First-principles data

Hf₃FeIr₂ [#123], -1.2% equibiaxial strain in (001) / LDA (remark: doubtful) / net magnetic moment μ 0.1 Bohr magnetons per atom
AgTeS₂ [#31], external pressure of 4 GPa / r2SCAN+D3(BJ)-ATM / DOS within ~0.2 eV of E_F 0.229 states/eV per atom
scheelite-type RbReO₄, +1% equibiaxial strain in (100) / PBEsol / computed smallest direct gap 4.312 eV
Rb₂CaSe₂O₈ [#166], using the Rb₂PbSe₂O₈ cell parameters / GW (G0W0 from HSE06) / computed band-gap energy 7.6 eV
Au₃GaSbBi [#11] / r2SCAN / DOS within ~0.4 eV of E_F 0.350 states/eV per atom
ScPt₆Cd [#123] / SevenNet-l3i5 (machine-learned potential) / volume per atom 16 A^3/atom
In₄NAs₃ [#25] / r2SCAN / ρ 5.876 g/cm^3 / average nearest-neighbour interatomic distance 2.413 angstrom / a 4.114 angstrom / b-axis lattice constant 8.327 angstrom / c lattice constant 5.758 angstrom / mean bond length between the As site and its 4 nearest neighbours 2.623 angstrom
Ti₃PbO [#221] / r2SCAN+SOC / DOS within ~0.2 eV of E_F 0.665 states/eV per atom / maximum spin magnetic moment on a single atom 1.031 Bohr magnetons / maximum absolute m_orb over all atomic sites 0.007 Bohr magnetons
RuCo2NiAl4 [P4/mmm], +1.2% biaxial strain in the (100) plane / HSE06 / computed band-gap energy 0.0 eV
Mo [Im-3m], -1.2% uniaxial strain along [001] / WC / computed band-gap energy 0.0 eV [measured: unstrained Mo (Im-3m): band gap 0 eV (a metal, no gap)]
SbSeBr [#186] / MACE-MPA-0+D3(BJ) (machine-learned potential) / ΔH_f -0.6 eV/atom
MnFePtNi [#99] / WC (remark: not the ground state) / net magnetic moment μ 1.9 Bohr magnetons per atom
CI4 [I-42m], +1.6% uniaxial strain along [110] / rev-vdW-DF2 / strain energy 0.318 meV atom⁻¹ / uniaxial normal stress (compression negative) 0.204 GPa
Rb₂CdGe [#63] / r2SCAN / volume per atom 37 A^3/atom
γ-MgH₂ [#60], -0.8% [010] uniaxial strain / LDA / computed band-gap energy 3.2 eV
Sc4SbS2 [Cmcm], -1.5% biaxial strain in the (001) plane / r2SCAN / a 3.754 angstrom / b-axis lattice constant 11.95 angstrom / c lattice constant 12.53 angstrom / ρ 4.320 g/cm^3 / average nearest-neighbour interatomic distance 2.560 angstrom / shortest center-to-vertex distance in the Sb coordination polyhedron 2.868 angstrom